First-principles data

r2SCAN shifted to the HSE06 gap gives N2 Si1 Yb1 (P2_1/c, no. 14) a RI (long-wavelength limit) of 2.34, an optical permittivity ε_opt of 5.48, an index of refraction at 589 nm of 2.50, a long-wavelength birefringence of 0.043, a birefringence Δn at 589 nm of 0.065 and an Abbe number (νd) of 8.3.
r2SCAN+rVV10 shifted to the HSE06 gap gives C9H10 (P2_1/c, no. 14) a RI (long-wavelength limit) of 1.80, an optical permittivity ε_opt of 3.25, an index of refraction at 589 nm of 1.86, a long-wavelength birefringence of 0.348, a birefringence Δn at 589 nm of 0.419 and an Abbe number (νd) of 17.
r2SCAN+U shifted to the HSE06 gap gives F6 Mg1 O2 V2 (P1, no. 1) a RI (long-wavelength limit) of 1.71, an optical permittivity ε_opt of 2.93, an index of refraction at 589 nm of 1.77, a long-wavelength birefringence of 0.319, a birefringence Δn at 589 nm of 0.395 and an Abbe number (νd) of 14.
r2SCAN+rVV10 shifted to the HSE06 gap predicts that Rb2Ag2GeSe4 (Fddd) has a RI (long-wavelength limit) of 2.36, an optical permittivity ε_opt of 5.58, an index of refraction at 589 nm of 2.57, a long-wavelength birefringence of 0.060, a birefringence Δn at 589 nm of 0.164 and a threshold energy for direct absorption of 1 per micrometer of 2.48 eV.
r2SCAN+rVV10 shifted to the HSE06 gap gives C15H16AlN3O (P-1) a RI (long-wavelength limit) of 1.86, an optical permittivity ε_opt of 3.47, an index of refraction at 589 nm of 1.97, a long-wavelength birefringence of 0.552, a birefringence Δn at 589 nm of 0.716 and an Abbe number (νd) of 8.8.
r2SCAN shifted to the HSE06 gap with spin–orbit coupling gives Bi1 Mo1 Na1 O8 S1 (I-4, no. 82) a RI (long-wavelength limit) of 2.08, an optical permittivity ε_opt of 4.33, an index of refraction at 589 nm of 2.15, a long-wavelength birefringence of 0.013, a birefringence Δn at 589 nm of 0.012 and an Abbe number (νd) of 21.
r2SCAN shifted to the HSE06 gap gives B1 Ba1 F2 In1 O3 (P6_3/m, no. 176) a RI (long-wavelength limit) of 1.69, an optical permittivity ε_opt of 2.86, an index of refraction at 589 nm of 1.71, a long-wavelength birefringence of 0.056, a birefringence Δn at 589 nm of 0.060 and an Abbe number (νd) of 60.
r2SCAN shifted to the HSE06 gap predicts that Ag3 Au1 F6 (P2_1/c, no. 14) has a RI (long-wavelength limit) of 2.00, an optical permittivity ε_opt of 3.99, an index of refraction at 589 nm of 2.35, a long-wavelength birefringence of 0.164, a birefringence Δn at 589 nm of 0.280 and a threshold energy for direct absorption of 1 per micrometer of 2.24 eV.
r2SCAN+rVV10 shifted to the HSE06 gap predicts that ordered Cs1.5RbK0.5As (P3m1, no. 156) has a RI (long-wavelength limit) of 2.65, an optical permittivity ε_opt of 7.00, an index of refraction at 589 nm of 2.42, a long-wavelength birefringence of 0.081, a birefringence Δn at 589 nm of 1.273 and a threshold energy for direct absorption of 1 per micrometer of 0.84 eV.
r2SCAN+rVV10 shifted to the HSE06 gap gives Br1 Cd1 Cl1 O2 Pb2 (Cm, no. 8) a RI (long-wavelength limit) of 2.18, an optical permittivity ε_opt of 4.75, an index of refraction at 589 nm of 2.27, a long-wavelength birefringence of 0.060, a birefringence Δn at 589 nm of 0.062 and an Abbe number (νd) of 18.
r2SCAN shifted to the HSE06 gap predicts that Ho6 Np1 O12 (R-3, no. 148) has a RI (long-wavelength limit) of 1.98, an optical permittivity ε_opt of 3.94, an index of refraction at 589 nm of 2.02, a long-wavelength birefringence of 0.052, a birefringence Δn at 589 nm of 0.056 and an Abbe number (νd) of 35.
r2SCAN+U shifted to the HSE06 gap predicts that Ba2 H6 Mn1 O16 P4 (P2_1/c, no. 14) has a RI (long-wavelength limit) of 1.63, an optical permittivity ε_opt of 2.65, an index of refraction at 589 nm of 1.64, a long-wavelength birefringence of 0.034, a birefringence Δn at 589 nm of 0.035 and an Abbe number (νd) of 77.
r2SCAN shifted to the HSE06 gap predicts that Ba2 O6 Pa1 Rb3 (C2/m, no. 12) has a RI (long-wavelength limit) of 1.82, an optical permittivity ε_opt of 3.31, an index of refraction at 589 nm of 1.85, a long-wavelength birefringence of 0.049, a birefringence Δn at 589 nm of 0.054 and an Abbe number (νd) of 36.
r2SCAN+rVV10 shifted to the HSE06 gap predicts that Ba5 O1 Sb3 (I4/mcm, no. 140) has a RI (long-wavelength limit) of 3.17, an optical permittivity ε_opt of 10.1, an index of refraction at 589 nm of 3.66, a long-wavelength birefringence of 0.484, a birefringence Δn at 589 nm of 0.228 and a threshold energy for direct absorption of 1 per micrometer of 0.74 eV.
r2SCAN+U+rVV10 shifted to the HSE06 gap predicts that Br5 Ca1 Mn1 Na1 (C2/c, no. 15) has a RI (long-wavelength limit) of 1.75, an optical permittivity ε_opt of 3.05, an index of refraction at 589 nm of 1.78, a long-wavelength birefringence of 0.010, a birefringence Δn at 589 nm of 0.010 and an Abbe number (νd) of 31.
r2SCAN shifted to the HSE06 gap gives Ba1 N2 O2 Si2 (Cmc2_1, no. 36) a RI (long-wavelength limit) of 1.86, an optical permittivity ε_opt of 3.44, an index of refraction at 589 nm of 1.88, a long-wavelength birefringence of 0.034, a birefringence Δn at 589 nm of 0.035 and an Abbe number (νd) of 53.
r2SCAN shifted to the HSE06 gap with spin–orbit coupling predicts that Ca1 Cl4 F4 Pb3 (P4mm, no. 99) has a RI (long-wavelength limit) of 2.03, an optical permittivity ε_opt of 4.11, an index of refraction at 589 nm of 2.09, a long-wavelength birefringence of 0.091, a birefringence Δn at 589 nm of 0.106 and an Abbe number (νd) of 24.
r2SCAN shifted to the HSE06 gap gives YMgO(BO3) (Pnma) a RI (long-wavelength limit) of 1.73, an optical permittivity ε_opt of 2.99, an index of refraction at 589 nm of 1.75, a long-wavelength birefringence of 0.016, a birefringence Δn at 589 nm of 0.017 and an Abbe number (νd) of 61.
r2SCAN+rVV10 shifted to the HSE06 gap predicts that Bi2 Ga1 Na1 Rb2 (Ibam, no. 72) has a RI (long-wavelength limit) of 3.22, an optical permittivity ε_opt of 10.4, an index of refraction at 589 nm of 3.54, a long-wavelength birefringence of 0.335, a birefringence Δn at 589 nm of 1.487 and a threshold energy for direct absorption of 1 per micrometer of 0.90 eV.
r2SCAN shifted to the HSE06 gap predicts that PbNp(PO4)2 (R-3) has a RI (long-wavelength limit) of 1.86, an optical permittivity ε_opt of 3.47, an index of refraction at 589 nm of 1.89, a long-wavelength birefringence of 0.001, a birefringence Δn at 589 nm of 0.002 and an Abbe number (νd) of 44.
r2SCAN+U shifted to the HSE06 gap gives Bi1 Ni2 O6 Sc1 (R3, no. 146) a RI (long-wavelength limit) of 2.24, an optical permittivity ε_opt of 5.02, an index of refraction at 589 nm of 2.37, a long-wavelength birefringence of 0.069, a birefringence Δn at 589 nm of 0.088 and a threshold energy for direct absorption of 1 per micrometer of 2.70 eV.
r2SCAN+U shifted to the HSE06 gap predicts that Co2P2O7 (P-1) has a RI (long-wavelength limit) of 1.73, an optical permittivity ε_opt of 2.98, an index of refraction at 589 nm of 1.74, a long-wavelength birefringence of 0.025, a birefringence Δn at 589 nm of 0.028 and an Abbe number (νd) of 59.
r2SCAN+rVV10 shifted to the HSE06 gap predicts that MgHgSe2 (P3m1) has a RI (long-wavelength limit) of 2.87, an optical permittivity ε_opt of 8.26, an index of refraction at 589 nm of 3.15, a long-wavelength birefringence of 0.345, a birefringence Δn at 589 nm of 0.522 and a threshold energy for direct absorption of 1 per micrometer of 1.17 eV.
r2SCAN+rVV10 shifted to the HSE06 gap gives Cl3 Na1 Tl1 (R3, no. 146) a RI (long-wavelength limit) of 1.87, an optical permittivity ε_opt of 3.51, an index of refraction at 589 nm of 1.97, a long-wavelength birefringence of 0.003, a birefringence Δn at 589 nm of 0.007 and an Abbe number (νd) of 8.4.
r2SCAN shifted to the HSE06 gap predicts that Rb2Rh(NO3)5·H2O (P-1, no. 2) has a RI (long-wavelength limit) of 1.68, an optical permittivity ε_opt of 2.83, an index of refraction at 589 nm of 1.72, a long-wavelength birefringence of 0.098, a birefringence Δn at 589 nm of 0.106 and an Abbe number (νd) of 29.
r2SCAN+rVV10 shifted to the HSE06 gap gives C14H8Br2F2O2 (P2_1/c, no. 14) a RI (long-wavelength limit) of 1.78, an optical permittivity ε_opt of 3.19, an index of refraction at 589 nm of 1.83, a long-wavelength birefringence of 0.294, a birefringence Δn at 589 nm of 0.324 and an Abbe number (νd) of 26.
r2SCAN+U shifted to the HSE06 gap predicts that Mg11 Mn2 O13 (Immm, no. 71) has a RI (long-wavelength limit) of 1.76, an optical permittivity ε_opt of 3.08, an index of refraction at 589 nm of 1.78, a long-wavelength birefringence of 0.014, a birefringence Δn at 589 nm of 0.016 and an Abbe number (νd) of 52.
r2SCAN+U shifted to the HSE06 gap predicts that Na2CoV2O4F6·2H2O (P2_1/c, no. 14) has a RI (long-wavelength limit) of 1.79, an optical permittivity ε_opt of 3.20, an index of refraction at 589 nm of 1.85, a long-wavelength birefringence of 0.337, a birefringence Δn at 589 nm of 0.399 and an Abbe number (νd) of 17.
r2SCAN shifted to the HSE06 gap predicts that MgWO4 (C2/c) has a RI (long-wavelength limit) of 2.06, an optical permittivity ε_opt of 4.24, an index of refraction at 589 nm of 2.11, a long-wavelength birefringence of 0.147, a birefringence Δn at 589 nm of 0.158 and an Abbe number (νd) of 31. In the lab, MgWO4 (P2/c) shows a refractive index of 2.2027 (at 633 nm, greatest principal value, prism coupler).
r2SCAN shifted to the HSE06 gap predicts that Cs4 Mo5 O22 P2 (C222_1, no. 20) has a RI (long-wavelength limit) of 1.81, an optical permittivity ε_opt of 3.27, an index of refraction at 589 nm of 1.85, a long-wavelength birefringence of 0.062, a birefringence Δn at 589 nm of 0.063 and an Abbe number (νd) of 28.
r2SCAN shifted to the HSE06 gap predicts that Ca1 Cd1 F6 Mg1 (P4_2nm, no. 102) has a RI (long-wavelength limit) of 1.44, an optical permittivity ε_opt of 2.08, an index of refraction at 589 nm of 1.45, a long-wavelength birefringence of 0.023, a birefringence Δn at 589 nm of 0.023 and an Abbe number (νd) of 90.
r2SCAN shifted to the HSE06 gap gives Mn2ScS4 (P41) a RI (long-wavelength limit) of 2.88, an optical permittivity ε_opt of 8.29, an index of refraction at 589 nm of 3.27, a long-wavelength birefringence of 0.124, a birefringence Δn at 589 nm of 0.530 and a threshold energy for direct absorption of 1 per micrometer of 1.35 eV.